Computed values

Ge4Nb3TiZr4 (space group I-42m)
functional: r²SCAN+SOC
V/N: 19 Å^3/atom

Al4ScZr (space group F-43m)
functional: r2SCAN
V/N: 18 Å^3/atom

Br4CaRa (space group C2/m)
functional: r2SCAN
V/N: 36 Å^3/atom

B2NbO6Rb (space group R-3)
functional: PBEsol
V/N: 13 Å^3/atom
experiment: B2NbO6Rb (Pc): volume = 13.71 Å³/atom (diffraction)

GeMg2N4Sn (space group Pmn21), -1% uniaxial strain along [100]
functional: PET-OMat-S+D3(BJ) (machine-learned potential)
V/N: 13 Å^3/atom

MgO8P2Sn (space group C2/m), -0.5% biaxial strain in the (100) plane
functional: r2SCAN
V/N: 11 Å^3/atom

Hf2ZrTiO8 (space group Cmm2)
functional: PBEsol
V/N: 12 Å^3/atom

Ba2SrO3 (space group Immm), +1.5% uniaxial strain along [010]
functional: SevenNet-0 (machine-learned potential)
V/N: 21 Å^3/atom